Calculated properties

an optimally tuned hybrid (PBE-based) run on Ca5(O2)4Cl2 [C2] finished: calculated direct–fundamental bandgap difference (optimally tuned hybrid functional) = 0.48 eV, optimally tuned short-range exact-exchange fraction = 38.6 %, mean-square spread of the Wannier orbital chosen for optimal tuning = 1.77 Å²
GGA-PBE run on ScFe3Co2 [P6/mmm] finished: E_f = -0.1 eV per atom
HSE run on TiUNa2O6 [R3] finished: calculated band-gap energy = 4.0 eV
r²SCAN run on NaCaAsO4 [Pnma] finished: cell volume per atom = 14 Å3/atom [experiment: volume 14.32 Å³/atom (173 K, diffraction)]
r²SCAN run on Al2KF7 [P4/mbm] finished: calculated lowest direct bandgap = 8.40 eV
r2SCAN+rVV10 run on TlHgSi5As3 [R3m] finished: B_0 = 28 GPa
r²SCAN run on SnMn2Ba2As4 [P-4m2] finished: total magnetic moment per atom = 0.0 Bohr magnetons per atom
r2SCAN+rVV10 run on PtCu2Cl6 [Pnnm] finished: total magnetic moment per atom = 0.0 Bohr magnetons per atom
PBE+U run on TaFeRa2O6 [P4/mmm] finished: cell volume per atom = 15 Å3/atom
GGA-PBEsol run on Pt4Ac3Ge4 [C2/m] finished: cell volume per atom = 22 Å3/atom
r2SCAN+U run on Cr2CuKO8 [C2/m] finished: cell volume per atom = 14 Å3/atom
HSE run on Sc2RbCsI6 [P6_3/mmc] finished: calculated lowest direct bandgap = 0.94 eV
HSE run on NaGaO2 [I-42d] finished: calculated lowest direct bandgap = 4.53 eV, D_calc = 3.97 g/cm^3, energy above the convex hull of competing phases = 10 meV/atom [experiment: NaGaO2 (β-NaFeO2 type, Pna21): density 3.91 g/cm³]
HSE run on ZrI3 [C2/m] finished: calculated band-gap energy = 1.0 eV
r²SCAN run on ZrEuS3 [Pnma] finished: cell volume per atom = 23 Å3/atom [experiment: volume 22.28 Å³/atom (296 K, diffraction)]
r2SCAN+rVV10 run on BiLi2Cs [Pmmn] finished: total magnetic moment per atom = 0.0 Bohr magnetons per atom
r²SCAN run on Cr6Ni16Si7 [Fm-3m] finished: E_f = -0.4 eV per atom
r2SCAN+U run on Fe2LiF6 [I2_12_12_1] finished: total magnetic moment per atom = 0.0 Bohr magnetons per atom
r2SCAN+U+rVV10 run on MoMnRb2Br6 [P2/c] finished: D_calc = 4.19 g/cm^3, energy above the convex hull of competing phases = 61 meV/atom
r2SCANh run on Na2O2 [P-62m] finished: calculated band-gap energy = 3.6 eV
r²SCAN run on TlPb(NO2)3 [P1] finished: D_calc = 4.52 g/cm^3, energy of cohesion = 3.73 eV per atom
r2SCAN+U run on Mo3Fe2O12 [Imm2] finished: max. atomic moment = 3.79 μB, net magnetization = 0.00 T, energy by which FM order is favored over the best competing order = -3 meV per magnetic atom [experiment: Mo3Fe2O12 (monoclinic, P21/c): ordered moment 4.34 μB (for Fe, 2 K, average over the Fe sites, powder neutron diffraction)]
HSE run on CuLiSe [P4_2/mmc] finished: calculated lowest direct bandgap = 1.23 eV, D_calc = 4.92 g/cm^3
PBEsol+U+V (U and V by linear response) run on Sr2CoO3Cl [I4mm], element: Co finished: maximum atomic moment m_max within PBEsol+U+V = 2.67 μB
r²SCAN run on FeTi [P6_3/mmc] finished: D_calc = 6.14 g/cm^3, energy above the convex hull of competing phases = 87 meV/atom, energy of cohesion = 4.82 eV per atom, density of states at the Fermi level = 0.61 per eV per atom [experiment: FeTi (Pm-3m): density 6.5 g/cm³ (298 K, as-cast)]
G0W0@HSE06 run on NH4SnI5 [P-42m], start: HSE06 finished: lowest direct HSE06+G0W0 bandgap = 2.79 eV, smallest vertical gap relative to the band gap E_g, both from HSE06-based G₀W₀ = 0.12 eV
the free ion's multiplets run on Sm3CSb [Pm-3m] finished: free-ion μ_eff of the f ion at 300 K = 1.6 μB
r2SCAN+rVV10 run on Cs3HSe2O8 phase III finished: D_calc = 4.33 g/cm^3, energy above the convex hull of competing phases = -6 meV/atom, energy of cohesion = 3.79 eV per atom
r2SCAN+U run on CaFeO2 [I41/amd] finished: E_f = -2.4 eV per atom
r²SCAN run on Cs2KOsO6 [Pmn21] finished: cell volume per atom = 19 Å3/atom
r2SCAN+rVV10 run on CsLiCdTe2 [P42/mmc] finished: total magnetic moment per atom = 0.0 Bohr magnetons per atom
r²SCAN run on Re2LuCP [Cmcm] finished: B_0 = 237 GPa